First-principles data

Calculations on rhombohedral HgZn₄S₄Te [#160] with r²SCAN (remark: doubtful) yield a directionally averaged lattice thermal conductivity κL at 300 K of 2.610 W m⁻¹ K⁻¹, a phonon thermal conductivity perpendicular to the c-axis at 300 K of 3.465 W m⁻¹ K⁻¹, a c-axis component of the lattice thermal conductivity tensor at 300 K of 0.899 W m⁻¹ K⁻¹ and an isotropic average of the lattice thermal conductivity tensor at 300 K in the absence of isotopic disorder of 2.688 W m⁻¹ K⁻¹. Calculations on cubic CdTe (+1% uniaxial strain along [001]) with PET-OMat-S (machine-learned potential) yield a directionally averaged lattice thermal conductivity κL at 300 K of 5.944 W m⁻¹ K⁻¹, a phonon thermal conductivity perpendicular to the c-axis at 300 K of 5.918 W m⁻¹ K⁻¹, a c-axis component of the lattice thermal conductivity tensor at 300 K of 5.997 W m⁻¹ K⁻¹ and an isotropic average of the lattice thermal conductivity tensor at 300 K in the absence of isotopic disorder of 6.050 W m⁻¹ K⁻¹. In experiments on unstrained CdTe (F-43m), the thermal conductivity is 6.28 W/(m K) (lattice part) and the thermal conductivity is 6.2 W/(m K). In experiments on unstrained CdTe (zincblende, F-43m), the thermal conductivity is 0.06 W/(cm K). With PET-OMat-S+D3(BJ) (machine-learned potential), we obtain for trigonal CaCl₂ [#164] a directionally averaged lattice thermal conductivity κL at 300 K of 4.332 W m⁻¹ K⁻¹, a phonon thermal conductivity perpendicular to the c-axis at 300 K of 5.958 W m⁻¹ K⁻¹, a c-axis component of the lattice thermal conductivity tensor at 300 K of 1.079 W m⁻¹ K⁻¹ and an isotropic average of the lattice thermal conductivity tensor at 300 K in the absence of isotopic disorder of 4.397 W m⁻¹ K⁻¹. In experiments on CaCl2 (Pnnm), the thermal conductivity is 0.04 W/(cm K). With PET-MAD-S 1.6 (machine-learned potential), we obtain for Ga4P3Sb [P-43m] a directionally averaged lattice thermal conductivity κL at 300 K of 34.76 W m⁻¹ K⁻¹ and an isotropic average of the lattice thermal conductivity tensor at 300 K in the absence of isotopic disorder of 36.15 W m⁻¹ K⁻¹. Calculations on monoclinic Ge [#12] with PET-OMAD-S (machine-learned potential) yield a directionally averaged lattice thermal conductivity κL at 300 K of 14.21 W m⁻¹ K⁻¹ and an isotropic average of the lattice thermal conductivity tensor at 300 K in the absence of isotopic disorder of 15.01 W m⁻¹ K⁻¹. As measured, Ge (diamond, Fd-3m) has a thermal conductivity of 60.2 W/(m K) (300 K). Calculations on Sc2InYN4 [Cmmm] with r²SCAN (remark: doubtful) yield a directionally averaged lattice thermal conductivity κL at 300 K of 8.012 W m⁻¹ K⁻¹ and an isotropic average of the lattice thermal conductivity tensor at 300 K in the absence of isotopic disorder of 8.015 W m⁻¹ K⁻¹. With PET-OMat-S (machine-learned potential), we obtain for CaZn2P2 [P-3m1] a directionally averaged lattice thermal conductivity κL at 300 K of 4.917 W m⁻¹ K⁻¹, a phonon thermal conductivity perpendicular to the c-axis at 300 K of 5.426 W m⁻¹ K⁻¹, a c-axis component of the lattice thermal conductivity tensor at 300 K of 3.897 W m⁻¹ K⁻¹ and an isotropic average of the lattice thermal conductivity tensor at 300 K in the absence of isotopic disorder of 5.052 W m⁻¹ K⁻¹. When it is measured, the thermal conductivity is 3.3 W/(m K) (295 K, experimental lattice thermal conductivity). With r²SCAN, we obtain for tetragonal ordered Al₀.₅Ga₀.₅N [#123] a directionally averaged lattice thermal conductivity κL at 300 K of 27.41 W m⁻¹ K⁻¹, a phonon thermal conductivity perpendicular to the c-axis at 300 K of 29.15 W m⁻¹ K⁻¹, a c-axis component of the lattice thermal conductivity tensor at 300 K of 23.93 W m⁻¹ K⁻¹ and an isotropic average of the lattice thermal conductivity tensor at 300 K in the absence of isotopic disorder of 27.61 W m⁻¹ K⁻¹. Calculations on cubic MgCdIn₄O₈ [#216] with r²SCAN yield a directionally averaged lattice thermal conductivity κL at 300 K of 14.00 W m⁻¹ K⁻¹ and an isotropic average of the lattice thermal conductivity tensor at 300 K in the absence of isotopic disorder of 14.11 W m⁻¹ K⁻¹. With PET-OMAD-S (machine-learned potential), we obtain for zinc-blende GaSb [#216] (+1.2% shear strain between [001] and [110]) a directionally averaged lattice thermal conductivity κL at 300 K of 27.37 W m⁻¹ K⁻¹ and an isotropic average of the lattice thermal conductivity tensor at 300 K in the absence of isotopic disorder of 28.00 W m⁻¹ K⁻¹. In experiments on unstrained GaSb (cubic, F-43m), the thermal conductivity is 0.33 W/(cm K) (300 K). With PET-OMat-S+D3(BJ) (machine-learned potential), we obtain for wurtzite BeO [#186] (at 4 GPa) a directionally averaged lattice thermal conductivity κL at 300 K of 392.7 W m⁻¹ K⁻¹, a phonon thermal conductivity perpendicular to the c-axis at 300 K of 395.2 W m⁻¹ K⁻¹, a c-axis component of the lattice thermal conductivity tensor at 300 K of 387.7 W m⁻¹ K⁻¹ and an isotropic average of the lattice thermal conductivity tensor at 300 K in the absence of isotopic disorder of 400.1 W m⁻¹ K⁻¹. Experimentally, BeO (P63mc) at ambient pressure has a thermal conductivity of 2.5 W/(cm K) (approximate) and a thermal conductivity of 220 W/(m K). Experimentally, BeO (bromellite, P63mc) at ambient pressure has a thermal conductivity of 370 W/(m K) (in the basal plane). With GGA-PBEsol, we obtain for Ge3Si [P-4m2] (at 8 GPa) (remark: doubtful) a directionally averaged lattice thermal conductivity κL at 300 K of 37.98 W m⁻¹ K⁻¹, a phonon thermal conductivity perpendicular to the c-axis at 300 K of 40.29 W m⁻¹ K⁻¹, a c-axis component of the lattice thermal conductivity tensor at 300 K of 33.37 W m⁻¹ K⁻¹ and an isotropic average of the lattice thermal conductivity tensor at 300 K in the absence of isotopic disorder of 42.37 W m⁻¹ K⁻¹.